Formula	Space group	System	Theory	Remark	Result	measured
W2ReS5Te	Cm	-	r2SCAN-L	-	computed band gap 0.00 eV	-
tetragonal Zn₄Bi₂IBr	I-4, no. 82	-	PET-OMAD-S (machine-learned potential)	without LO-TO splitting	highest zone-center phonon frequency 204 cm⁻¹	-
monoclinic Zr₂Te₃SeCl₄	Cm, no. 8	-	DFT (r2SCAN)	doubtful: it includes the strain energy of another functional's geometry	energy of mixing from ZrSe2Cl2 and ZrTe2Cl2 in the C2/m structure -15.16 meV/atom	-
cubic NaLiO	F-43m, no. 216	-	DFT (PBEsol)	without LO-TO splitting	highest zone-center phonon frequency 370 cm⁻¹	-
orthorhombic InAl₄Sb₅	Imm2, no. 44	-	r2SCANh	-	computed band gap 1.75 eV	-
B4N2PAs	P3m1	+2.25% shear strain between [11-20] and [0001]	hybrid DFT (HSE06)	-	energy relative to the unstrained cell 2.303 meV/atom; shear stress 3.586 GPa	-
hexagonal WB₄	P6₃/mmc, no. 194	-	DFT (r2SCAN)	-	formation energy -0.24 eV per atom	-
orthorhombic Li₄AgNI₂	Immm, no. 71	-	hybrid DFT (HSE06)	-	computed smallest direct gap 2.790 eV	-
Sc3Ga2N5	R-3m	-	DFT (PBEsol)	-	lowest optical phonon at the zone centre (negative if imaginary) 92.69 cm⁻¹; lattice thermal conductivity across the c axis at 300 K 10.47 W/(m K)	-
hexagonal La2O3	P-3m1	-	hybrid DFT (HSE06)	-	computed band gap 5.29 eV	band gap 5.4 eV (single crystal, optical absorption edge)
Co3NiSi8	Pm-3m	+4.5% biaxial strain in the (110) plane, other dimensions held	hybrid DFT (HSE06)	-	density of states within about 0.4 eV of the Fermi level 0.265 states/eV per atom; energy relative to the unstrained cell 60.19 meV/atom; mean in-plane stress, positive in tension 15.56 GPa	-
antifluorite K2O	Fm-3m	-	DFT (PBEsol)	without LO-TO splitting	highest zone-center phonon frequency 206 cm⁻¹	-